First-principles data

According to DFT-PBEsol, SrAgVO₄ (P2₁/m) has a computed largest gap near E_F of 2.310 eV and a computed occupied-unoccupied gap of 2.310 eV. According to HSE06+D3(BJ), ordered Ga₀.₇₅Al₀.₂₅Se₀.₆₂₅S₀.₃₇₅ (P3m1) has a computed largest gap near E_F of 1.782 eV and a computed occupied-unoccupied gap of 1.782 eV. According to DFT-HSE06, a Pb atom occupying a Si lattice site in post-perovskite magnesium metasilicate (doped with 25% lead) has a computed largest gap near E_F of 3.035 eV and a computed occupied-unoccupied gap of 2.731 eV. In the lab, undoped MgSiO3 (enstatite, Pbca) shows a band gap of 8.8 eV (300 K, normal-incidence specular reflectance). According to DFT-HSE06, a Fe atom occupying a Co lattice site in TaMnCoGa (F4̄3m) (substitution level 1/8) has a computed largest gap near E_F of 0.962 eV and a computed occupied-unoccupied gap of 0.000 eV. According to PBE0, CsBr3 (Pnma) has a computed largest gap near E_F of 4.245 eV and a computed occupied-unoccupied gap of 4.245 eV. According to DFT-HSE06, Cs₂AuBi (Cmcm) has a computed largest gap near E_F of 1.524 eV and a computed occupied-unoccupied gap of 1.524 eV. According to r2SCAN+D3(BJ), a P atom occupying a Se lattice site in Sb₂S₂Se (R3̄m) (substitution level 1/7) has a computed largest gap near E_F of 0.670 eV and a computed occupied-unoccupied gap of 0.000 eV. When Sb2S2Se (alloy, Pnma) is measured, the band gap is 1.42 eV (film, optical transmission). At the HSE06+D3(BJ) level, Hf₃Sn₂S₃Se₇ (P3m1) shows a computed largest gap near E_F of 1.241 eV and a computed occupied-unoccupied gap of 1.241 eV. At the DFT-HSE06 level, silver tricyanomethanide (Ima2) shows a computed largest gap near E_F of 4.665 eV and a computed occupied-unoccupied gap of 4.665 eV. According to DFT-r2SCAN, a Cd atom occupying a Zn lattice site in Cs₂ZnSi (Cmcm) (substitution level 1/8) has a computed largest gap near E_F of 0.728 eV and a computed occupied-unoccupied gap of 0.728 eV. At the DFT-HSE06 level, neutral antisite Hg on the Se sublattice (next to 1 Hg and 3 Zn) in ordered Hg₀.₇₅Zn₀.₂₅Se₀.₅Te₀.₅ (R3m) (supercell of 32 atoms) shows a computed largest gap near E_F of 0.203 eV and a computed occupied-unoccupied gap of 0.203 eV. At the DFT-HSE06 level, Ga3Al3As2Sb4 (Pmm2) shows a computed largest gap near E_F of 0.856 eV and a computed occupied-unoccupied gap of 0.856 eV. At the DFT-PBEsol level, a neutral vacant Se site in ordered Zn₀.₂₅Cd₀.₇₅Se (P4̄3m) (supercell of 32 atoms) shows a computed largest gap near E_F of 1.356 eV and a computed occupied-unoccupied gap of 1.356 eV. At the r2SCAN+rVV10 level, a Hf atom occupying an Ag lattice site in chalcopyrite silver indium sulfide (substitution level 1/8) shows a computed largest gap near E_F of 0.650 eV and a computed occupied-unoccupied gap of 0.000 eV. When undoped AgInS2 (tetragonal chalcopyrite, I-42d) is measured, the band gap is 1.87 eV. At the HISS level, MgBi₂F₁₂ (P1̄) shows a computed largest gap near E_F of 5.752 eV and a computed occupied-unoccupied gap of 5.582 eV. According to DD-PBE0, a Bi atom occupying a Hf lattice site in Hf₂CN₄ (P3̄m1) (substitution level 1/8) (remark: doubtful: the moment doesn't fit the electron count, so bands are partly filled on this k-mesh) has a computed largest gap near E_F of 2.379 eV, a computed occupied-unoccupied gap of 0.000 eV, a total spin moment per cell of 0.750 μ_B and a largest atomic spin magnetic moment of 0.112 μ_B. At the DFT-HSE06 level, neutral antisite Mg on the Be sublattice in MgBeSi₂As₄ (I4̄) (supercell of 64 atoms) shows a computed largest gap near E_F of 1.848 eV and a computed occupied-unoccupied gap of 1.848 eV. At the DFT-HSE06 level, a Se atom occupying a Mg lattice site in anti-bixbyite magnesium nitride (substitution level 1/24) shows a computed largest gap near E_F of 1.746 eV and a computed occupied-unoccupied gap of 1.746 eV. In experiments on undoped Mg3N2 (Ia-3), the band gap is 2.8 eV. According to DFT-HSE06, a neutral vacant Ti site in TiVO₃ (R3c) (supercell of 40 atoms) has a computed largest gap near E_F of 0.921 eV, a computed occupied-unoccupied gap of 0.921 eV, a total spin moment per cell of 2 μ_B and a largest atomic spin magnetic moment of 2.319 μ_B. At the PBEsol0 level, Y₂ScAlO₆ (C2/m) shows a computed largest gap near E_F of 6.639 eV and a computed occupied-unoccupied gap of 6.639 eV. According to DFT-HSE06, BaPbHgO₂Br₂ (Cm) has a computed largest gap near E_F of 3.889 eV and a computed occupied-unoccupied gap of 3.889 eV. According to mBEEF, a Mg atom occupying a Si lattice site in zirconium silicate (I4₁/amd) (substitution level 1/6) has a computed largest gap near E_F of 4.619 eV and a computed occupied-unoccupied gap of 0.000 eV. In the lab, undoped ZrSiO4 (body-centred tetragonal, I41/amd) shows a band gap of 6.5 eV (approximate). At the DFT-r2SCAN level, a neutral Sb interstitial in InGa6Sb7 (P1) (28-atom cell) shows a computed largest gap near E_F of 0.348 eV and a computed occupied-unoccupied gap of 0.000 eV. According to RS-DDH, cotunnite-type MnF2 (Pnma) (remark: not the ground state) has a computed largest gap near E_F of 6.322 eV, a computed occupied-unoccupied gap of 6.322 eV and a largest atomic spin magnetic moment of 4.513 μ_B. Experiment gives MnF2 (P42/mnm) an ordered moment of 5.12 μB (for Mn, neutron powder diffraction). Experiment gives MnF2 (rutile, P42/mnm) a band gap of 9.0 eV. According to evGW0@r2SCAN, a Se atom occupying a S lattice site in Ag₂HgGeSTe₃ (Cm) (substitution level 1/4) has a computed largest gap near E_F of 0.534 eV and a computed occupied-unoccupied gap of 0.534 eV. According to HSE12, a neutral vacant Br site (site 1 of 2) in Cs₂ReFBr₅ (I4mm) (supercell of 36 atoms) (remark: not the ground state; doubtful) has a computed largest gap near E_F of 2.011 eV. At the HSE06@PBE level, a La atom occupying an Y lattice site in YAuO₂ (P6₃/mmc) (substitution level 1/8) shows a computed largest gap near E_F of 3.409 eV and a computed occupied-unoccupied gap of 3.409 eV. At the DFT-HSE06 level, a neutral vacant O site in MgNiO₃ (R3̄) (supercell of 40 atoms) shows a computed largest gap near E_F of 2.308 eV, a computed occupied-unoccupied gap of 2.308 eV, a total spin moment per cell of 2 μ_B and a largest atomic spin magnetic moment of 0.820 μ_B. At the HISS level, an Au atom occupying a Zn lattice site (next to 4 Se) in ordered Hg₀.₅Zn₀.₅Se₀.₅Te₀.₅ (P4̄m2) (substitution level 1/8) shows a computed largest gap near E_F of 0.520 eV, a computed occupied-unoccupied gap of 0.000 eV, a total spin moment per cell of 1 μ_B and a largest atomic spin magnetic moment of 0.237 μ_B. According to AM05, the neutral Zn self-interstitial in MgZn₅S₅Se (R3m) (supercell of 36 atoms) has a computed largest gap near E_F of 1.059 eV and a computed occupied-unoccupied gap of 1.059 eV. According to TM, a Se atom occupying a P lattice site (6-fold site) in KZn₄P₃ (R3̄m) (substitution level 1/12) has a computed largest gap near E_F of 0.310 eV and a computed occupied-unoccupied gap of 0.000 eV. At the DFT-HSE06 level, germanium diselenide (Fdd2) shows a computed largest gap near E_F of 2.563 eV and a computed occupied-unoccupied gap of 2.563 eV. In experiments on GeSe2 (amorphous), the optical gap is 2.18 eV (298 K, Tauc gap).